DFT results

| Formula | Space group | System | Functional | Remark | Result | lab value |
|---|---|---|---|---|---|---|
| CaF2 | Pnma | Rh substituting for Ca, 1 in 8 | PBEsol | doubtful | theoretical width of the largest electronic gap close to EF 2.715 eV | undoped CaF2 (Fm-3m): band gap = 11.6 eV (band edge from absorption shoulder above the 11.2 eV exciton peak, VUV optical spectroscopy) |
| InAl2B2As5 | P1 | neutral antisite B on the Al sublattice (site 1 of 2), 30-site supercell | HSE06 | - | theoretical width of the largest electronic gap close to EF 0.967 eV; theoretical HOMO-LUMO gap 0.967 eV | - |
| NiO (nickel oxide) | R-3m | Si incorporated on the O sublattice, substituted fraction x = 1/32 | M08-HX | - | theoretical width of the largest electronic gap close to EF 4.842 eV; theoretical HOMO-LUMO gap 4.842 eV; net magnetic moment of the simulation cell (spin only) 0.000 μB; maximum local spin moment 1.712 μB | undoped NiO (R-3m): band gap = 3.5 eV (4 K, optical reflectivity) |
| CaTi2O4-type magnesium aluminate | - | Na incorporated on the Al sublattice, substituted fraction x = 1/12 | HSE06 | - | theoretical width of the largest electronic gap close to EF 5.577 eV; theoretical HOMO-LUMO gap 0.969 eV; net magnetic moment of the simulation cell (spin only) 2 μB; maximum local spin moment 0.610 μB | - |
| pyrite-type SiN2 | - | Ru incorporated on the Si sublattice, with 12.5% ruthenium | LAK | - | theoretical width of the largest electronic gap close to EF 2.969 eV; theoretical HOMO-LUMO gap 0.000 eV | - |
| BaH2O7Cl2 | C2/c | Se substituting for Cl, 1 in 4 | r2SCAN | - | theoretical width of the largest electronic gap close to EF 4.555 eV; theoretical HOMO-LUMO gap 1.088 eV | - |
| orthorhombic silicon disulfide | - | - | HSE06+D3 | - | theoretical width of the largest electronic gap close to EF 4.139 eV; theoretical HOMO-LUMO gap 4.139 eV | - |
| AlB3N4 | P-43m | Si substituting for B, 1 in 12 | rVV10 | - | theoretical width of the largest electronic gap close to EF 3.559 eV; theoretical HOMO-LUMO gap 0.000 eV | - |
| post-perovskite MgGeO3 | Cmcm | Zn substituting for Mg, 1 in 6 | LDA | - | theoretical width of the largest electronic gap close to EF 2.562 eV; theoretical HOMO-LUMO gap 2.562 eV | undoped MgGeO3 (Pbca): optical gap = 5.68 eV (polycrystal, 295 K, diffuse reflectance) |
| PdSe6Cl2 | P2_1/c | neutral Se vacancy (site 3 of 3), 36-site supercell | PBE0-1/3 | - | theoretical width of the largest electronic gap close to EF 2.835 eV; theoretical HOMO-LUMO gap 2.835 eV | - |
| Hf2ZrTiSe8 | P3m1 | - | r2SCAN+D3(BJ) | - | theoretical width of the largest electronic gap close to EF 0.289 eV; theoretical HOMO-LUMO gap 0.289 eV | - |
| Zn2CrAl3O8 | R-3m | Pb incorporated on the Cr sublattice, substituted fraction x = 1/4 | PBEsol | doubtful | theoretical width of the largest electronic gap close to EF 1.056 eV | - |
| Cs2PdI2Cl4 | I4/mmm | - | PBEsol | - | theoretical width of the largest electronic gap close to EF 0.591 eV; theoretical HOMO-LUMO gap 0.591 eV | - |
| ZrS3 (zirconium trisulfide) | P2_1/m | Y incorporated on the Zr sublattice, substituted fraction x = 1/8 | HSE06+D3(BJ) | - | theoretical width of the largest electronic gap close to EF 1.414 eV; theoretical HOMO-LUMO gap 0.260 eV; net magnetic moment of the simulation cell (spin only) 1 μB; maximum local spin moment 0.087 μB | undoped ZrS3 (ZrSe3 type, P21/m): optical gap = 2.2 eV (optical absorption) |
| HgZn2Se2Te | P3m1 | neutral antisite Se on the Hg sublattice, 24-site supercell | HSE06 | - | theoretical width of the largest electronic gap close to EF 1.260 eV; theoretical HOMO-LUMO gap 1.260 eV | - |
| wurtzstannite CZTS | - | Ga incorporated on the Sn sublattice, substituted fraction x = 1/4 | r2SCAN+rVV10 | - | theoretical width of the largest electronic gap close to EF 0.726 eV; theoretical HOMO-LUMO gap 0.000 eV | - |
| Tl2AlF5 | Cmcm | Pb incorporated on the Tl sublattice, substituted fraction x = 1/8 | PBEsol | - | theoretical width of the largest electronic gap close to EF 2.784 eV; theoretical HOMO-LUMO gap 0.470 eV | - |
| C40 chromium disilicide | - | - | DD-r2SCANH | - | theoretical width of the largest electronic gap close to EF 0.813 eV; theoretical HOMO-LUMO gap 0.813 eV | band gap = 0.3 eV (approximate) |
| wurtzite zinc sulfide | P6_3mc | - | WC | - | theoretical width of the largest electronic gap close to EF 2.124 eV; theoretical HOMO-LUMO gap 2.124 eV | band gap = 3.91 eV (2H, 2 K, gap at Gamma) |
| Ca2Ta2O7 | Fd-3m | Ag substituting for Ta, 1 in 8 | PBEsol | - | theoretical width of the largest electronic gap close to EF 2.493 eV; theoretical HOMO-LUMO gap 0.000 eV | - |
| I (iodine) | C2 | neutral vacancy (site 3 of 4), 24-site supercell | PBE0 | - | theoretical width of the largest electronic gap close to EF 1.577 eV; theoretical HOMO-LUMO gap 0.577 eV; net magnetic moment of the simulation cell (spin only) 1 μB; maximum local spin moment 0.194 μB | undoped I (Cmce): band gap = 1.35 eV (electrical and photoconductivity measurements) |
| GaS (gallium(II) sulfide) | Pnnm | Se incorporated on the S sublattice, substituted fraction x = 1/16 | SCAN | - | theoretical width of the largest electronic gap close to EF 2.035 eV; theoretical HOMO-LUMO gap 2.035 eV | undoped GaS (phase not stated): band gap = 2.5 eV (indirect, bulk) |
| LiSb3O8 | P2_1/c | Cl incorporated on the O sublattice (site 3 of 4), with 6.25% chlorine | HSE06 | - | theoretical width of the largest electronic gap close to EF 1.979 eV; theoretical HOMO-LUMO gap 0.000 eV | - |
| chalcopyrite CuAlS2 | I-42d | - | r2SCAN+rVV10 | - | theoretical width of the largest electronic gap close to EF 2.230 eV; theoretical HOMO-LUMO gap 2.230 eV | band gap = 3.49 eV (chalcopyrite, 300 K, direct, electroreflectance) |